Calculated properties

(110)-oriented Al5Pd4Co surface (P4/mmm, no. 123), 4.2 Å film
functional: r²SCAN
net magnetic moment μ: 0.18 μB/atom

Cd2HgSeTe2 (P3m1), neutral H interstitial, 36-atom cell, from the pure elements
functional: MACE-MPA-0 (machine-learned potential)
formation energy: 1.01 eV

Pb2Sn2MgSe5 (Cm, no. 8)
functional: r²SCAN+rVV10
remark: doubtful: it includes the strain energy of another functional's geometry
mixing enthalpy with respect to C2/m MgPb4Se5 and C2/m MgSn4Se5: 1.661 meV atom⁻¹

ilmenite-type SnCaO3
functional: optB86b-vdW
calculated bandgap energy: 3.23 eV
lab value: band gap 4.4 eV (powder, optical absorption)

Pd2Se3 (R-3c, no. 167), Pd_Se^0 center, 30-atom cell
functional: GGA-PBEsol
mean radial shift ⟨Δr⟩ of the defect's first neighbours (negative if inward): 0.012 angstrom
largest atomic shift in the host crystal: 0.294 angstrom

Al2CuPt2FeTi2 (P-4m2, no. 115), Cu_Fe^0 center, 32-atom cell
functional: r²SCAN
mean radial shift ⟨Δr⟩ of the defect's first neighbours (negative if inward): 0.021 angstrom
largest atomic shift in the host crystal: 0.032 angstrom

InAl3O4 (Amm2, no. 38)
functional: MACE-MPA-0+D3(BJ) (machine-learned potential)
remark: doubtful: the cell and its end members may not have kept one structure
mixing enthalpy with respect to I4/mmm InO and I4/mmm AlO: 6.675 meV atom⁻¹

BiI2Br (P1)
functional: PBEsol+D3
remark: doubtful: it includes the strain energy of another functional's geometry
mixing enthalpy with respect to R-3 BiBr3 and R-3 BiI3: 6.145 meV atom⁻¹

MoWTa2Se8 (P1, no. 1), Sb_Se center (site 7 of 8), 1 in 16
functional: optB88-vdW
remark: doubtful: the cells may differ in a second way, such as a distortion that only some of them made, so their differences needn't come from the stated change
density of states within about 0.4 eV of the Fermi energy: 0.504 states/eV per atom

Sr2YCu3O6 (P4/mmm), (101) surface, 7.1 Å film
functional: HSE
calculated bandgap energy: 0.00 eV

4Hb-TaS2, Na_Ta center (site 2 of 2), 1 in 12
functional: PET-OMat-S (machine-learned potential)
remark: doubtful: it includes the strain energy of another functional's geometry
substitution energy E_sub: 3.17 eV

Cr2Se3 (P-31c, no. 163), Pt_Cr center (site 2 of 3), 1 in 16
functional: HISS
net magnetic moment of the simulation cell (spin only): 46 μ_B
max. atomic spin moment m_s: 3.271 μ_B

Sc3Ru2Ir, (10-10) film, about 8 Å thick ({211} on the underlying cubic axes)
functional: r²SCAN
work function: 3.69 eV

Sc2PBi (R-3m, no. 166)
functional: GGA-PBEsol
density of states within about 0.2 eV of the Fermi energy: 0.568 states/eV per atom
average Fermi velocity: 3.854 10⁵ m/s
G_VRH: 25.68 GPa
E_VRH: 69.74 GPa
C11: 105.3 GPa
C12: 65.04 GPa

HgSnCs2Br6 (Fm-3m, no. 225), Sb_Sn center, 1 in 4
functional: SCAN+rVV10
remark: doubtful: it includes the strain energy of another functional's geometry
substitution energy E_sub: 0.42 eV

ZnPdPtSc (I-4m2, no. 119), V_Pt^0 center, 32-atom cell, from the pure elements
functional: r²SCAN
formation energy: 2.54 eV

PdCs2H2 (I4/mmm, no. 139)
functional: r²SCAN+D3(BJ)+SOC
calculated largest gap near E_F: 1.579 eV
calculated ε(lowest unoccupied) − ε(highest occupied): 1.579 eV

PbPdYb (P-62m, no. 189), Au_Pd center (next to 3 Pb and 6 Yb), 5.56% Au
functional: HSE
density of states within about 0.4 eV of the Fermi energy: 0.419 states/eV per atom

calcium-intercalated graphite (CaC6), La_Ca center, 1 in 8
functional: optB86b-vdW
density of states within about 0.4 eV of the Fermi energy: 0.212 states/eV per atom

C15 Co2Hf (Fd-3m, no. 227)
functional: r²SCAN
unit cell dimension a: 6.879 angstrom
lab value: a = 6.896 Å (C15, 298 K)

Ti3Ru2Fe (P4/mmm)
functional: SevenNet-0 (machine-learned potential)
bulk modulus K: 214 GPa

(110)-oriented TiNaCs2Br6 surface (Fm-3m, no. 225), 15.4 Å film
functional: HSE
EA: 3.87 eV

In2CaGe2 (P-3m1, no. 164)
functional: GGA-PBEsol
min. optical phonon freq. at Γ (imag. as negative): 57.29 cm^-1

Nb2RhAu2 (Immm)
functional: DFT-LDA
density of states within about 0.4 eV of the Fermi energy: 0.730 states/eV per atom

TiTaSb (I4/mmm), (001) surface, 7.1 Å film
functional: vdW-DF-cx
remark: doubtful: it includes the strain energy of another functional's geometry
surface energy σ: 1.00 J/m^2

Pd2Co5Fe7 (P4/mmm, no. 123), Ir_Co center (13-fold site), 20% Ir
functional: GGA-PBEsol
unit cell dimension a: 2.720 angstrom
cell parameter along the c axis: 22.52 angstrom
average bond length at the dopant site (13 nearest neighbors): 2.684 angstrom
relative variation of the volume per atom: 2.180 %

Mg2RuPt9 (P4/mmm)
functional: HSE12s
density of states within about 0.4 eV of the Fermi energy: 0.601 states/eV per atom

(010)-oriented Na2CsH2F surface (Immm, no. 71), 11.5 Å film
functional: MS1
calculated smallest valence-to-conduction band gap at the same k-point: 3.560 eV

NiFe (I41/amd), (001) surface, 12.4 Å film
functional: BEEF-vdW
max. atomic spin moment m_s: 3.010 μ_B

CuGa2AsTe2, (100) film, about 10 Å thick (on the ordered crystal's own axes), with Bi for the outermost As
functional: GGA-PBEsol
density of states within about 0.2 eV of the Fermi energy: 0.132 states/eV per atom

ReSc6O12 (R-3, no. 148), V_Sc^0 center, 38-atom cell, from the pure elements
functional: SevenNet-0 (machine-learned potential)
formation energy: 9.52 eV

(001)-oriented SnGe2 surface (Imma, no. 74), 6.0 Å film, hydrogen-capped
functional: GGA-PBEsol
EA: 3.73 eV